First-principles data

According to DFT-PBE, the Cd₂ZnTe₃(100) surface [#44] (8.9 Å film) has a computed minimum direct band gap of 1.598 eV.

Measurements on GaS (3-layer polytype, R-3m) find a band gap of 2.55 eV (film, room-temperature photoluminescence). According to PBE+D3(BJ), a 2D sheet of GaS [#166] (2 layers) has a computed minimum direct band gap of 2.096 eV.

According to r2SCAN+rVV10, a 2D sheet of ZrPtS₂Se₂ [#6] (4 layers) has a computed minimum direct band gap of 0.482 eV.

Experimentally, bulk Ga2O3 (α (corundum), R-3c) has a smallest direct gap of 5.3 eV. According to DFT-r2SCAN, the alpha-Ga₂O₃(0001) surface [#167] (4.5 Å film) has a computed minimum direct band gap of 2.920 eV.

According to DFT-HSE06, the (11-20) surface of TiSiC2 [R3m] (9.5 Å film) has a computed minimum direct band gap of 1.801 eV.

At the HSE06@PBE level, the In₂GaAl₂P₅(010) surface [#8] (6.0 Å film) shows a computed minimum direct band gap of 1.529 eV.

At the HSE06@PBE level, the PbSnTe₂(112̄0) surface [#166] (8.9 Å film) shows a computed minimum direct band gap of 1.017 eV.

Experimentally, In2O3 (Ia-3) has an optical gap of 3.75 eV (direct, undoped). According to HSE06@PBE, the (0001) surface of corundum-type In2O3 [R-3c] (7.3 Å film) has a computed minimum direct band gap of 3.032 eV.

At the DFT-r2SCAN level, the Hg₂Zn₃S₄Se(112̄0) surface [#160] (5.9 Å film) shows a computed minimum direct band gap of 2.057 eV.

According to DFT-HSE06, half-Heusler YNiBi has a computed minimum direct band gap of 1.440 eV.

As measured, bulk AlP (zincblende, F-43m) has a smallest direct gap of 3.63 eV (4 K, optical). At the HSE06@PBE level, the zinc-blende AlP(110) surface [#216] (5.8 Å film) shows a computed minimum direct band gap of 1.302 eV.

According to DFT (LDA), BiSbSe₂I₂ [#26] has a computed minimum direct band gap of 1.285 eV.